According to DFT (PBEsol), TaNbSi2 [R-3m] has a mean atomic volume of 16.6 Å³/atom. At the CHGNet 0.3.0 (machine-learned potential) level, Ca2FeMoSb4 [#115] (at 6 gigapascals) shows a mean atomic volume of 22.0 Å³/atom. According to CHGNet 0.3.0 (machine-learned potential), CoNiRu [#11] (+1.5% (100) biaxial strain) has a mean atomic volume of 12.1 Å³/atom. At the r2SCAN meta-GGA level, CuSn4 [#68] (+3% (010) biaxial strain) shows a mean atomic volume of 24.4 Å³/atom. According to EAM (force field), Co2NiCu [Pmm2] (-2.4% biaxial strain in the (001) plane) has a mean atomic volume of 11.0 Å³/atom. According to r2SCAN meta-GGA, GeHf4O16SiSn2 [#115] (-3% strain applied along the [100] axis) (remark: doubtful: the cells may differ in a second way, such as a distortion that only some of them made, so their differences needn't come from the stated change) has a mean atomic volume of 12.0 Å³/atom. According to MEAM (force field), CoMn [#187] (-1.5% strain applied along the [0001] axis) has a mean atomic volume of 11.4 Å³/atom. At the PET-OMAD-S (machine-learned potential) level, Al5Co2 [#12] (+2.4% (100) biaxial strain) shows a mean atomic volume of 13.7 Å³/atom. Experiment gives unstrained Al5Co2 (P63/mmc) a volume of 13.67 Å³/atom (diffraction).